Calculations on SrBaSe2O6 [R-3, rhombohedral] with HISS yield a volume of 18 Å³/atom.
With PET-OMat-S (machine-learned potential), we obtain for Zr2VC3 [P4/mmm] a volume of 12 Å³/atom.
With DFT (LDA), we obtain for PdSr3As4 [Immm, orthorhombic] a volume of 26 Å³/atom.
Calculations on TiW3 [P2/m] with DFT (r2SCAN) yield a volume of 16 Å³/atom.
With HSEsol, we obtain for MgAs2 [P21/m] a volume of 20 Å³/atom.
With MACE-MPA-0+D3(BJ) (machine-learned potential), we obtain for AlSeCl7 [P1, triclinic] (at 8 GPa) a volume of 21 Å³/atom. Experiment gives AlSeCl7 (P1) at ambient pressure a volume of 28.02 Å³/atom (diffraction).
Calculations on MgNaAs [P4/nmm, tetragonal] with CAM-B3LYP yield a volume of 22 Å³/atom. In the lab, MgNaAs (P4/nmm) shows a volume of 23.18 Å³/atom (diffraction).
Calculations on Hf6N2O [P-31m, trigonal] with r²SCAN+rVV10 yield a volume of 15 Å³/atom.